Computed values

## La<sub>2</sub>PtN<sub>2</sub> [Fmmm, #69]
DFT-PBEsol results
atomic volume: 17 A^3/atom

## Ca<sub>2</sub>CdSb<sub>2</sub> [Pnma, #62]
DFT (r2SCAN) results
atomic volume: 30 A^3/atom
experimental value: volume 29.25 Å³/atom (120 K, diffraction)

## Hf<sub>2</sub>TaMoSi<sub>2</sub> [Pmn2<sub>1</sub>, #31]
DFT (r2SCAN) results
atomic volume: 17 A^3/atom

## orthorhombic SiAs2 [Pbam]
rVV10 results
atomic volume: 24 A^3/atom
experimental value: SiAs2 (Pa-3): volume 18.21 Å³/atom (diffraction)

## Ba<sub>2</sub>SrCaO<sub>4</sub> [P4/mmm, #123]
SCAN+rVV10 results
atomic volume: 19 A^3/atom

## Sc<sub>6</sub>P<sub>2</sub>As<sub>3</sub>Sb [C2/m, #12]
HISS+SOC results
atomic volume: 21 A^3/atom

## A15 V<sub>3</sub>Ni
hybrid DFT (HSE06) results
atomic volume: 12 A^3/atom

## NbW<sub>4</sub>Mo [Amm2, #38]
PET-MAD-S 1.6 (machine-learned potential) results
atomic volume: 16 A^3/atom